r2SCAN meta-GGA predicts that NaCl-type SrO (-1.2% biaxial strain parallel to (110)) has an energy relative to the unstrained cell of 3.269 meV/atom and a mean in-plane stress, positive in tension of -2.380 GPa. AM05 gives Fe3Si (space group #225) a lowest optical phonon at the zone centre (negative if imaginary) of 264.5 cm⁻¹. r2SCAN meta-GGA gives LaScNb2O8 (space group #82) a volume of 12.5 Å³/atom. M06-SX predicts that In4AlGaP4Sb2 (space group #1) (constrained to the In4AlGaAs4Sb2 lattice) has a theoretical smallest direct gap of 0.493 eV. GGA-PBEsol predicts that NaRb2TlF6 (space group #148) (-2.25% biaxial (0001) strain at constant perpendicular cell length) (remark: without LO-TO splitting) has a highest zone-center phonon frequency of 488 cm-1. r2SCAN meta-GGA gives Pd5Sn7 (space group #107) (-1.5% axial strain in the [100] direction) a lattice constant c of 6.652 Å, a density of 8.984 g/cm³, a mean distance to the nearest neighbour of 2.682 Å, a shortest distance from Pd to its first shell of neighbours of 2.567 Å, a longest distance from Pd to its first shell of neighbours of 3.167 Å and a mean transverse strain of 0.558 %. r2SCAN meta-GGA gives InAl4P5 (space group #160) a lowest optical phonon at the zone centre (negative if imaginary) of 55.08 cm⁻¹. SevenNet-0 (machine-learned potential) gives ScAuTe2 (space group #166) a lowest optical phonon at the zone centre (negative if imaginary) of 45.08 cm⁻¹. GGA-PBEsol predicts that NiCu3Al4 (space group #123) has a bulk modulus of 142 GPa. r2SCAN meta-GGA predicts that Sr6ZrO8 (space group #225) has a lowest optical phonon at the zone centre (negative if imaginary) of 71.02 cm⁻¹, a mean lattice thermal conductivity at 300 K of 5.086 W/(m K) and a mean lattice thermal conductivity at 300 K with a single isotope of each element of 5.100 W/(m K). DFT-LDA predicts that PtPd3 (space group #139) has a volume of 14.2 Å³/atom. GGA-PBEsol predicts that Sr2Ca2Bi2S (space group #139) (-4.5% axial strain in the [001] direction) (remark: without LO-TO splitting) has a highest zone-center phonon frequency of 382 cm-1. GGA-PBEsol gives NaHf2N3 (space group #164) (+1% biaxial strain parallel to (0001)) (remark: without LO-TO splitting) a highest zone-center phonon frequency of 623 cm-1. Experimentally, LaYO3 (Pnma) has a static permittivity of 29 (film, La2O3 and Y2O3 combined 1:1). r2SCAN meta-GGA gives orthorhombic LaYO3 (space group Pnma) (at 9 GPa) a static dielectric constant of 31.3. GGA-PBEsol gives KLaCs2I6 (space group #146) an elastic constant C33 of 6.92 GPa, an elastic constant C44 of 3.68 GPa, a Poisson's ratio (Hill average) of 0.367, a longitudinal speed of sound in a polycrystal of 1.740 km/s, a transverse speed of sound in a polycrystal of 0.796 km/s and an elastic Debye temperature of 71.95 K. r2SCAN+SOC predicts that Zr3Pt2RuZn3 (space group #189) has a formation energy of -0.73 eV/atom. DFT-LDA gives CdNiOS (space group #129) a density of states within about 0.2 eV of the Fermi level of 0.502 states/eV per atom. HSE06 hybrid DFT predicts that Al2BN2P (space group #44) has a theoretical smallest direct gap of 2.328 eV. MS0 gives Ag2CoAl3 (space group #123) a formation energy of -0.34 eV/atom. HSE06 hybrid DFT predicts that Zn3S2Te (space group #119) (-1% axial strain in the [001] direction) has a theoretical smallest direct gap of 2.231 eV. PET-OMat-S (machine-learned potential) predicts that BaPdCuAl (space group #160) has an elastic constant C44 of 2.18 GPa and a Poisson's ratio (Hill average) of 0.395. PBEsol+SOC predicts that ScPt2Zn (space group #123) has a volume of 15.6 Å³/atom. HISS gives In5GaP4Sb2 (space group #21) a volume of 27.0 Å³/atom. Experiment gives GaTe0.5Se0.5 (alloy, monoclinic, C2/m) a band gap of 1.8 eV (nanostructure, photoluminescence). vdW-DF2 predicts that Ga2TeSe (space group #187) (+2.4% axial strain in the [11-20] direction) (remark: doubtful: the k-points may have missed a band edge, or a crossing of bands) has a theoretical band gap of 0.19 eV.